DFT results

Crystal & Space group & System & measured & Functional & Remark & Result \\
\hline
PtCoBa2N & P4/mmm & external pressure of 2 GPa & - & HISS & - & cell volume per atom 23 A^3/atom \\
potassium tetratitanate & C2/m & uniaxial [010] strain of -2.4% & unstrained K2Ti4O9 (C2/m): band gap = 3.54 eV (optical absorption edge) & DFT (r2SCAN) & - & calculated direct band gap 3.692 eV \\
Cu6IrNi & P4/mmm & +1% equibiaxial strain in (001) & - & PET-OMat-S (machine-learned potential) & - & cell volume per atom 12 A^3/atom \\
CdPb4S3Se2 & R3m & +1.5% equibiaxial strain in (11-20) & - & hybrid DFT (HSE06) & - & cell volume per atom 27 A^3/atom \\
Bi2ZnNi9 & P4/mmm & - & - & DFT (PBEsol) & - & wavenumber of the lowest-lying optical phonon at the Brillouin zone centre (negative if imaginary) 70.79 cm⁻¹ \\
Ti2HfPb3O9 & P4/mmm & external pressure of 1.5 GPa & - & DFT (PBEsol) & - & cell volume per atom 13 A^3/atom \\
AgYHfMg & P4mm & - & - & revTPSS & - & density of states within about 0.2 eV of the Fermi energy 1.080 states/eV per atom; Fermi velocity averaged over the Fermi surface 2.660 10⁵ m/s \\
beta-CrRbCl3 & - & - & - & DFT (PBEsol) & - & total magnetic moment per atom 0.8 μB per atom \\
Sn2NiPd2Au & P3m1 & - & - & AM05 & - & density of states within about 0.2 eV of the Fermi energy 0.383 states/eV per atom \\
AlV2 & I4/mcm & - & - & PET-OMat-S (machine-learned potential) & without LO-TO splitting & ω_max(Γ) 510 cm⁻¹ \\
Ta2InYO8 & P2 & with the lattice vectors of LaYTa2O8 & - & DFT (r2SCAN) & - & strong optical absorption onset E_onset at 10 μm⁻¹ 4.241 eV; reflectance R at λ = 589 nm 14.19 %; refractive index at 589 nm 2.209; extinction coefficient at 589 nm 0.000; refractive index at 193 nm 2.125; extinction coefficient at 193 nm 1.460 \\
Ta4TiHf3Si4 & Amm2 & uniaxial [010] strain of -1% & - & DFT (PBEsol) & - & cell volume per atom 17 A^3/atom \\
Au8V3Ta & Immm & - & - & SevenNet-0 (machine-learned potential) & - & enthalpy of formation 0.0 eV atom⁻¹ \\
OsCrNb4B4 & P4/m & - & - & DFT (PBEsol) & - & cell volume per atom 11 A^3/atom \\
lithium peroxide & Fm-3m & - & - & TM & - & density of states within about 0.2 eV of the Fermi energy 1.246 states/eV per atom; Fermi velocity averaged over the Fermi surface 2.501 10⁵ m/s; ΔE (vs. P63/mmc phase) 509.1 meV per atom \\
Pt3Te2 & R32 & -1.5% equibiaxial strain in (11-20) & - & DFT (PBEsol) & - & density of states within about 0.2 eV of the Fermi energy 0.307 states/eV per atom; ΔE vs. the undeformed cell 4.971 meV per atom; average in-plane stress (σxx + σyy)/2 (tensile > 0) -2.617 GPa \\
Ti5Cd3 & Cmmm & - & - & DFT (r2SCAN) & doubtful: the average over energy may be far from the value at the Fermi level itself, and can even change the other way & density of states within about 0.2 eV of the Fermi energy 1.046 states/eV per atom \\
silver tetrathiophosphate & Pmn2_1 & strained +4.5% in shear between [001] and [010] & unstrained Ag3PS4 (Pmn21): band gap = 2.43 eV (powder, diffuse reflectance) & hybrid DFT (HSE06) & - & calculated band gap Eg 2.3 eV \\
TbPtBi & F-43m & - & a = 6.665 Å (powder X-ray diffraction) & DFT (PBEsol) & - & ρ 12.62 g cm⁻³; mean nearest-neighbour (NN) spacing 2.887 angstrom; a 6.666 angstrom; average Bi-site bond length (4 nearest neighbors) 2.887 angstrom \\
Ni2Nb & Fd-3m & +1.6% equibiaxial strain in (001) & - & LAK & - & density of states within about 0.2 eV of the Fermi energy 1.649 states/eV per atom \\
CoPrC2 & Cc & - & - & DFT (PBEsol) & - & cell volume per atom 12 A^3/atom \\
C5H10N2O7P2 & P-1 & at 4 GPa & - & r2SCAN+D4 & doubtful & me* 4.35 m_0 \\
Co3MnSc2 & P-3m1 & with the lattice vectors of Sc2MnRh3 & - & DFT (r2SCAN) & - & mean nearest-neighbour (NN) spacing 2.644 angstrom; average distance from the Co site to its first coordination shell 2.872 angstrom \\
BaCu2SnS4 & I222 & at 4 GPa & - & DFT (r2SCAN) & - & cell volume per atom 22 A^3/atom \\